Computed values

Te (No. 152), substitutional Br dopant, site fraction 1/27 by PBE -> energy of substitution -0.10 eV
tetragonal WSi2 (I4/mmm), (110) surface, 6.8 Å film by PBEsol -> electron work function 4.43 eV [lab value: WSi2 (I4/mmm): work function = 4.62 eV]
TiSiC$_{2}$(11$\bar{2}$0) surface (No. 156), t$_{film}$ = 8.0 Å by WC -> calculated lowest direct band-gap energy E$_{dir}$ 0.801 eV
Ga$_{3}$AlN$_{3}$As (No. 156), neutral Ga-site vacancy (next to 4 N), pure-element reservoirs, 32-atom supercell by PBEsol (remark: doubtful) -> formation energy E$_{f}$ 1.47 eV
FePt2Ni (P4/mmm), Cu substituting for Fe, 12.5% Cu by PBE -> electronic DOS in a window of about ±0.4 eV centered on the Fermi energy 0.897 states/eV per atom, DOS spin polarization near E$_{F}$ -42.63 %, total magnetic moment per cell 34.44 μB, max. atomic spin moment m$_{s}$ 3.172 μB
LaY3Sc4O12 (Pm) by SevenNet-0 (machine-learned potential) -> formation energy referenced to the Pnma phases of LaScO$_{3}$ and YScO$_{3}$ 5.831 meV atom⁻¹
BaCuNiAs$_{2}$(100) surface (No. 119), t$_{film}$ = 4.2 Å by SevenNet-l3i5 (machine-learned potential) -> specific surface energy 0.53 J m-2
Co$_{2}$AlSi$_{2}$(0001) surface (No. 164), t$_{film}$ = 18.5 Å by PBE -> specific surface energy 1.60 J m-2
SnS$_{2}$ (No. 227) by HSE06@PBE -> calculated lowest direct band-gap energy E$_{dir}$ 2.095 eV [lab value: SnS2 (CdI2 type (C6), P-3m1): smallest direct gap = 2.88 eV (direct transition, optical absorption)]
HfSe$_{2}$ (No. 164), Sb on the Se site, doped at 1 in 18, biaxially strained by -3% in the (0001) plane by rev-vdW-DF2 (remark: doubtful: it includes the strain energy of another functional's geometry) -> energy of substitution 2.57 eV
GaAlO$_{3}$ (No. 148) by HSE06@PBE -> calculated band gap E$_{g}$ 5.48 eV [lab value: GaAlO3 (alloy, R-3c): band gap = 6.45 eV (film, XPS energy-loss onset)]
CdO(001) surface (No. 136), t$_{film}$ = 7.2 Å by r²SCAN -> average nearest-neighbor distance ⟨d$_{NN}$⟩ 2.113 Å, height difference between the highest and lowest nuclei in the film 5.572 Å, minimum interatomic distance 2.106 Å
In$_{2}$AlN$_{3}$ (No. 44), neutral N-site vacancy (next to 1 Al), pure-element reservoirs, 30-atom supercell by PET-OMAD-S (machine-learned potential) -> formation energy E$_{f}$ 1.61 eV
CdZn3O4 (P3m1), (11-20) surface, 8.2 Å film by LDA -> EA 5.31 eV
Ga2PSb (R3m), (11-20) surface, 6.2 Å film by PBE -> calculated band gap E$_{g}$ 0.19 eV
WVS2Se2 (P-6m2, hexagonal), neutral Se-site vacancy, 24-atom cell, μi = μi(pure element) by PBE+D3(BJ) -> formation energy E$_{f}$ 2.85 eV
Sn$_{4}$S$_{6}$TeSe (No. 6) by PET-OMAD-S+D3(BJ) (machine-learned potential) -> volume per atom 22.5 A^3/atom
CaCr2S4 (Fd-3m) by PET-OMat-S (machine-learned potential) -> volume per atom 21.0 A^3/atom
TaW(010) surface (No. 67), t$_{film}$ = 11.5 Å by LDA -> calculated band gap E$_{g}$ 0.00 eV
CdZnSe$_{2}$ (No. 115), Mg on the Zn site, site fraction 1/8 by LDA (remark: doubtful: it includes the strain energy of another functional's geometry) -> energy of substitution -0.98 eV
hcp Cd by WC (remark: doubtful) -> electronic DOS in a window of about ±0.2 eV centered on the Fermi energy 0.261 states/eV per atom, average Fermi velocity 12.84 10⁵ m/s
Ti$_{2}$CN(110) surface (No. 123), t$_{film}$ = 8.6 Å by PBE -> specific surface energy 1.37 J m-2
Al2AsSb (P3m1), (11-20) surface, 6.3 Å film by HSE06@PBE -> IP 5.42 eV
orthorhombic ZnSiN$_{2}$(010) surface, t$_{film}$ = 9.4 Å by PBEsol -> IP 6.12 eV
WMoSe$_{4}$ (No. 12), Bi on the Mo site, site fraction 1/4 by PBE+D3(BJ) (remark: doubtful) -> total magnetic moment per cell 0.222 μB, max. atomic spin moment m$_{s}$ 0.031 μB
GeSi$_{5}$N$_{8}$ (No. 82), Ga on the Si site (site 1 of 2), site fraction 1/10 by MACE-MPA-0 (machine-learned potential) -> energy of substitution 2.21 eV
PdZnAl, thin film exposing the (110) face, ~8 Å thick, outermost Zn replaced by Ag by PBEsol -> electron work function 4.43 eV
TaNb2Co3Ge2Si (Amm2) by revPBE (remark: doubtful: it includes the strain energy of another functional's geometry) -> heat of formation -0.41 eV atom⁻¹
rock-salt YN (Fm-3m), (001) surface, 9.7 Å film by PBEsol -> specific surface energy 1.13 J m-2
BaSrTiSnO$_{6}$ (No. 82) by LDA (remark: doubtful: it includes the strain energy of another functional's geometry) -> formation energy referenced to the I4/m phases of Sr$_{2}$TiSnO$_{6}$ and Ba$_{2}$TiSnO$_{6}$ 11.04 meV atom⁻¹
AuLiTe4 (P2/c), (010) surface, 4.4 Å film by PBE+D3(BJ) -> EA 4.08 eV
W3S5Te, sheet by PBEsol (remark: doubtful) -> IP 5.12 eV